Formula & Space group & Functional & Volume [Å³/atom] & observed \\
\hline
CaCN2 & C2/m & DFT-PBEsol & 14.3 & CaCN2 (R-3m): volume 14.54 Å³/atom (diffraction) \\
TiSiC2 & P3m1 & DFT-PBEsol & 11.5 & - \\
FeCoNi2B2 & Fmm2 & DFT-PBE & 8.9 & - \\
FeCo4 & C2/m & DFT-PBEsol & 10.7 & - \\
Sn3GeO8 & Cmmm & DFT-PBE & 11.9 & - \\
Mg4SiGe & P4/mmm & DFT-PBE & 21.8 & - \\
BiSb3S3Te3 & Cm & PET-OMat-S+D3(BJ) (machine-learned potential) & 28.0 & - \\
c-Si & - & WC & 20.3 & volume 20.02 Å³/atom (diffraction) \\
Cd2SiGeAs4 & I-4 & DFT-PBEsol & 24.3 & - \\
Au & Fm-3m & EAM (force field) & 17.9 & volume 16.96 Å³/atom (diffraction) \\
CsRb & P21/m & DFT-PBEsol & 96.5 & - \\
Zr5HfC2N4 & Pm & PET-OMat-S (machine-learned potential) & 12.4 & - \\
BN & P-6m2 & r2SCAN+rVV10 & 8.7 & BN (F-43m): volume 5.91 Å³/atom (diffraction) \\
Cd2STe & P3m1 & DFT-PBE & 31.0 & - \\
Zn2PCl & P3m1 & r2SCAN+D4+SOC & 22.1 & - \\
CdSnTe2 & R-3m & MACE-MPA-0 (machine-learned potential) & 30.7 & - \\